DFT results

GaAlAsSb (space group No. 156) by MS2 => calculated band gap 0.69 eV
scandium(III) nitride (space group No. 225), [111] axis strained uniaxially by -2% by GGA-PBEsol => calculated band gap 0.00 eV [observed: unstrained ScN (Fm-3m): band gap = 0.9 eV]
NiPtAl<sub>3</sub> (space group No. 156) by revPBE => calculated band gap 0.00 eV
BaHg<sub>2</sub>Si<sub>2</sub>Se<sub>7</sub> (space group No. 7), (001) biaxial strain, ε<sub>∥</sub> = +3%, ε<sub>⊥</sub> = 0 by HSE06@PBE => calculated band gap 1.93 eV
Ba<sub>2</sub>CaTeO<sub>6</sub> (space group No. 225), under 12 GPa by PBE0@PBE => calculated band gap 6.67 eV
demicheleite-(Cl) (BiSCl) (space group Pnma), -4.5% uniaxial strain along [010], other dimensions held by PBE+D3(BJ) => calculated band gap 1.86 eV [observed: unstrained BiSCl (SbSI type, Pnma): band gap = 1.89 eV]
InGaAlP3 (space group Imm2), +2% biaxial strain in the (001) plane by GGA-PBE => calculated band gap 1.26 eV
Cs2Pd3Se4 (space group Fddd), on the lattice of Rb2Pd3Se4 by AM05 => calculated band gap 1.08 eV
Hf<sub>3</sub>ZrS<sub>4</sub>Se<sub>4</sub> (space group No. 156) by GW (G0W0 from PBE) => calculated band gap 1.18 eV
Ba3ZrTi2O9 (space group Pmm2), +2% uniaxial strain along [001] by HSE06 => calculated band gap 3.68 eV
pyrochlore cadmium pyrotantalate by HSEsol => calculated band gap 3.52 eV [observed: band gap = 3.35 eV]
InGa<sub>5</sub>Sc<sub>2</sub>N<sub>8</sub> (space group No. 111) by HSE06 => calculated band gap 3.25 eV
PbSiC<sub>2</sub> (space group No. 160) by GW (G0W0 from PBE) => calculated band gap 1.13 eV
aluminum(III) oxide (space group No. 148) by HSE06 => calculated band gap 7.76 eV [observed: Al2O3 (α, R-3c): band gap = 8.8 eV (300 K)]
scandium orthoniobate (space group No. 115), under 12 GPa by GGA-PBEsol => calculated band gap 1.78 eV [observed: ScNbO4 (P2/c): optical gap = 4.8 eV (from a fit with excitons, not a Tauc plot, at room temperature, by diffuse reflectance, on a powder)]
MnVSb<sub>2</sub>Br<sub>2</sub> (space group No. 6) by GGA-PBEsol => calculated band gap 0.00 eV